Computed values

Compound & Space group & Case & Theory & Calculated smallest direct gap [eV] & measured \\
\hline
lanthanum lead tin oxide La$_{2}$PbSnO$_{6}$ & R$\bar{3}$, no. 148 & - & DFT (PBE) & 2.999 & - \\
Na4SnO4 & P-1 & - & PBE0@PBE & 4.386 & - \\
2H-aluminum phosphide & - & fixed GaP cell & DFT (PBE) & 2.384 & unstrained AlP (F-43m): smallest direct gap 3.55 eV (300 K) \\
indium gallium aluminum oxide InGa$_{2}$AlO$_{6}$ & R3, no. 146 & ε_[1$\bar{1}$00] = -2.25%, uniaxial & HSE06@PBE & 4.819 & - \\
titanium tin sulfide TiSnS$_{4}$ & P$\bar{3}$m1, no. 164 & under biaxial strain of +2.4% in the (0001) plane & GW (G0W0 from PBE) & 1.345 & - \\
ordered Mg$_{0.5}$Zn$_{0.5}$Te & R3m, no. 160 & - & DFT (LDA) & 1.335 & - \\
cubic perovskite barium titanate & - & - & hybrid DFT (HSE06) & 3.159 & band gap 3.41 eV (thermal gap from high-temperature equilibrium conductivity (above 600 C), conductivity minimum vs PO2) \\
ilmenite-type lithium tantalate & - & - & r2SCAN0 & 7.227 & LiTaO3 (R3c): smallest direct gap 4.9 eV (298 K) \\
Sn3Ge2SiN8 & Pm & -2% biaxial strain in the (001) plane & DFT (PBEsol) & 1.029 & - \\
Cd$_{4}$SnSiO$_{8}$ & I$\bar{4}$, no. 82 & - & DFT (PBEsol) & 0.960 & - \\
GaBNP & P$\bar{6}$m2, no. 187 & - & PBE+D3(BJ) & 0.838 & - \\
NaI & Fm-3m & -0.5% biaxial strain in the (111) plane & PBE0 & 5.450 & unstrained NaI (Fm-3m): band gap 5.9 eV (at an uncertain temperature) \\
alpha-lithium gallate & R$\bar{3}$m, no. 166 & - & GW (G0W0 from PBE) & 6.331 & LiGaO2 (Pna21): band gap 5.6 eV (powder, optical band gap) \\
strontium carbide-I & - & - & GW (G0W0 from PBE) & 4.274 & - \\
Ge3Si2 & R3m & - & DFT (PBE) & 0.576 & - \\
ordered GaAs$_{0.875}$P$_{0.125}$ & P3m1, no. 156 & - & HSE06@PBE & 1.341 & - \\
yttrium lutetium oxide YLuO$_{3}$ & R$\bar{3}$c, no. 167 & - & revPBE & 3.244 & - \\
halite (sodium chloride) & - & at 2 GPa & HSE06@PBE & 6.795 & NaCl (Fm-3m) at ambient pressure: band gap 9.0 eV \\
SiCO$_{4}$ & P2, no. 3 & under biaxial strain of -1.2% in the (010) plane & DFT (PBEsol) & 6.556 & - \\
sodium indium sulfide Na$_{2}$In$_{2}$S$_{3}$ & C2/m, no. 12 & (010) biaxial strain, ε$_{∥}$ = +1.6%, ε$_{⊥}$ = 0 & DFT (PBE) & 1.328 & - \\
Zr$_{2}$N$_{2}$ClBr & Pmm2, no. 25 & under biaxial strain of +1.6% in the (001) plane & HSE06@PBE & 2.965 & - \\
strontium calcium tin oxide SrCaSn$_{2}$O$_{6}$ & P4/mmm, no. 123 & - & hybrid DFT (HSE06) & 4.207 & - \\
ordered Hf$_{0.5}$Zr$_{0.5}$O$_{2}$ & Pc, no. 7 & ε_[100] = +1%, uniaxial & DFT (r2SCAN) & 4.374 & - \\
cesium selenide & Pnma, no. 62 & initial structure: Pnma & HSE06@PBE & 2.764 & - \\